{"formula": "cubic spinel cadmium indate", "xc": "WC", "computed lowest direct bandgap [eV]": 0.854}
{"formula": "indium gallium aluminum arsenide (In2GaAlAs4)", "sg": "Cm, monoclinic", "xc": "HSE06@PBE", "computed lowest direct bandgap [eV]": 0.895}
{"formula": "AlB5N6", "sg": "P-6m2, hexagonal", "xc": "DFT-HSE06", "computed lowest direct bandgap [eV]": 4.673}
{"formula": "Zn2HfSiO6", "sg": "R3", "case": "at 4 GPa", "xc": "HSE06@PBE", "computed lowest direct bandgap [eV]": 5.521}
{"formula": "SnSi2O6", "sg": "C2, monoclinic", "case": "-2.25% biaxial strain in the (001) plane", "xc": "HSE06@PBE", "computed lowest direct bandgap [eV]": 5.445}
{"formula": "strontium calcium molybdenum oxide (Sr2CaMoO6)", "sg": "Fm-3m, cubic", "xc": "PW91", "computed lowest direct bandgap [eV]": 2.104, "measured": "Sr2CaMoO6 (P21/c): band gap 2.7 eV (powder, diffuse reflectance)"}
{"formula": "ordered Hf0.5Ti0.5I4", "sg": "P2, monoclinic", "xc": "PBE+D3(BJ)", "computed lowest direct bandgap [eV]": 1.099}
{"formula": "Ge2CO2", "sg": "I-4m2", "case": "-2.4% biaxial strain in the (001) plane", "xc": "HSE06@PBE", "computed lowest direct bandgap [eV]": 2.879}
{"formula": "cubic perovskite lanthanum aluminate", "case": "on the lattice of YAlO3", "xc": "WC", "computed lowest direct bandgap [eV]": 3.562, "measured": "unstrained LaAlO3 (R-3c): band gap 5.6 eV (single crystal, optical measurement)"}
{"formula": "yttrium scandium gallium nitride (YSc2GaN4)", "sg": "I4/mmm, tetragonal", "case": "-3% biaxial strain in the (100) plane", "xc": "DFT-PBEsol", "computed lowest direct bandgap [eV]": 0.244}
{"formula": "orthorhombic germanium monosulfide", "sg": "Pnma, orthorhombic", "case": "+2% uniaxial strain along [001], other dimensions held", "xc": "GLLB-SC", "computed lowest direct bandgap [eV]": 2.167, "measured": "unstrained GeS (Pnma): smallest direct gap 1.59 eV (single crystal, 295 K, photoreflectance)"}
{"formula": "ordered Mg0.75Zn0.25O", "sg": "Cmmm, orthorhombic", "case": "-3% biaxial strain in the (001) plane", "xc": "HSE06@PBE", "computed lowest direct bandgap [eV]": 5.689}
{"formula": "indium monosulfide (InS)", "case": "2D form, +4.5% uniaxial strain along a shortest lattice vector", "xc": "HSE06@PBE", "computed lowest direct bandgap [eV]": 2.522}
{"formula": "chalcopyrite MgSiN2", "sg": "I-42d", "xc": "GW (G₀W₀@PBE)", "computed lowest direct bandgap [eV]": 5.080, "measured": "MgSiN2 (Pna21): smallest direct gap 6.35 eV (film, optical transmittance)"}
{"formula": "copper(II) fluoride (CuF2)", "sg": "Pbca, orthorhombic", "case": "-0.5% uniaxial strain along [100]", "xc": "HSEsol", "computed lowest direct bandgap [eV]": 4.829, "highest spin moment of any atom [μB]": 0.806, "measured": "CuF2 (P21/c): ordered moment 0.75 μB (for Cu, at 1.9 K, by neutron diffraction, on a powder)"}
{"formula": "lead lanthanum titanium oxide (PbLa2TiO6)", "sg": "R-3, rhombohedral", "case": "at 3 GPa", "xc": "DFT-PBEsol", "computed lowest direct bandgap [eV]": 2.070}